Calculated properties

Formula, Space group, Method, V/N [Å³/atom], experiment
tetragonal BaLa₃Sr₂Te₆, P-4m2, PBEsol, 34.8, -
tetragonal Na₂Os₄P₂Si₂Th, I4/mmm, r2SCAN, 17.8, -
Mg7Co2O9, Cmmm, HSE06, 9.3, -
NiAs-type PtSn, P6₃/mmc, r2SCAN, 20.3, volume = 19.81 Å³/atom (diffraction)
rhombohedral MoNbNi₃Si, R3m, r2SCAN, 12.4, -
rhombohedral Mo₂Tc₂Ti₃, R-3m, r2SCAN, 15.2, -
orthorhombic CeO₇P₂, P2₁2₁2₁, r²SCAN+U, 16.5, -
tetragonal diplatinum silicide, -, r2SCAN, 15.4, volume = 15.49 Å³/atom (diffraction)
orthorhombic Pd₂W, Immm, r2SCAN, 14.8, -
hexagonal GaIr₉Si₃Zn₅, P-6m2, r2SCAN, 13.7, -
monoclinic AlF₃₁Mg₇OZn₈, Cm, r²SCAN+rVV10, 11.0, -
triclinic AsCa₄HfS₂₃Sc₇Zr₄, P1, r2SCAN, 23.7, -
trigonal As₆HgK₂O₁₅, P3, r²SCAN+rVV10, 13.1, -
ScSbTe3, Pnma, HSE06+D3, 30.0, -
Y7TiGeW7O32, P1, r²SCAN+U, 12.5, -
rhombohedral NiSiTe, R-3m, r2SCAN, 18.7, -
Sr19In2Sn19O40, C2, HSE06+D3, 19.7, -
monoclinic MoNaO₆ScSr, Pc, r2SCAN, 12.3, -
tetragonal PtTa₂W, P4/nmm, r2SCAN, 16.8, -
trigonal Na₂S₉Sc₆, P-31m, r2SCAN, 20.4, -
hexagonal BiIn₂, P6₃/mmc, r²SCAN+rVV10, 28.3, -
SrZrVGeO, P4/nmm, r2SCAN, 17.4, -
In2W2O7, Pbam, r2SCAN, 15.2, -
tetragonal iron trialuminide, P4₂/mnm, r2SCAN, 15.2, -